Computed values

compound & space group & system & theory & calculated band gap [eV] & experiment \\
\hline
marcasite-type OsP2 & Pnnm & (010) surface, 14.7 Å film & HSE & 1.24 & bulk OsP2 (Pnnm): optical gap = 1.2 eV (ceramic, 298 K, approximate, sintered sample, diffuse reflectance) \\
SnSiO4 & P-421m & - & HSE06@PBE & 3.59 & - \\
Na3Cl2Br & I4/mmm & (110) surface, 11.4 Å thick layer & r²SCAN+D3(BJ) & 5.55 & - \\
Cd2SSe & P3m1 & (11-20) surface, 4.3 Å thick layer & GLLB-SC & 3.98 & - \\
potassium lutetium sulfide (KLuS2) & R-3m & (11-20) surface, 6.0 Å thick layer & HSE06@PBE & 3.05 & KLuS2 (R-3m): optical gap = 4.03 eV (at room temperature, by photoluminescence excitation, on Eu-doped single-crystalline platelets) \\
C49 ZrSi2 & - & - & GGA-PBEsol & 0.00 & band gap = 0 eV (metallic, no gap) \\
magnesium phosphide (Mg3P2) & P-3m1 & - & GGA-PBEsol & 1.12 & Mg3P2 (Ia-3): band gap = 1.6 eV (approximate value) \\
tetragonal ZrO2 & - & (100) surface, 5.4 Å thick layer & PBE0@PBE & 5.12 & bulk ZrO2 (tetragonal, P42/nmc): band gap = 5.8 eV \\
SrCaPt3O8 & R3m & - & WC & 0.68 & - \\
tantalum niobium oxide (TaNbO5) & C2/m & - & HSE & 3.17 & - \\
scandium gallium oxide (ScGaO3) & C2/m & (100) surface, 18.8 Å thick layer & GGA-PBEsol & 3.49 & - \\
iridium platinum silicide (IrPtSi2) & P21/m & (010) surface, 3.5 Å thick layer & GGA-PBE & 0.00 & - \\
niobium molybdenum rhenium sulfide (NbMoReS6) & Cm & - & r²SCAN+D3(BJ)-ATM & 0.60 & - \\
Ta2NbGe6 & C222 & (001) surface, 13.6 Å film & r²SCAN & 0.00 & - \\
BiInSb2Te6 & Cm & sheet, 2 layers & PBE+D3(BJ) & 0.22 & - \\
titanium vanadium tungsten silicide (Ti6V3WSi6) & P312 & - & r²SCAN & 0.00 & - \\
intermetallic Ag2Ni3Sn2 & Cm & (010) surface, 6.0 Å thick layer & r²SCAN+rVV10 & 0.00 & - \\
tantalum tungsten nitride (TaWN2) & Imm2 & (100) surface, 8.8 Å thick layer & GGA-PBEsol & 0.00 & - \\
4H-Ge & - & (0001) surface, H-capped slab of thickness 19.7 Å & GGA-PBE & 0.18 & - \\
Sn2Ge2S4TeSe3 & - & freestanding sheet & HSE & 0.16 & - \\
intermetallic Li2AgSn2 & I41/amd & - & PBE+D3 & 0.00 & - \\
IrSbS & Pmn21 & (100) surface, 7.7 Å thick layer & revPBE & 0.00 & - \\
intermetallic Pt3Au & Pm-3m & (111) surface, 4.6 Å thick layer & GGA-PBE & 0.00 & - \\
lutetium tantalum oxide (LuTaO4) & Pc & (010) surface, 5.0 Å thick layer & LDA & 3.96 & - \\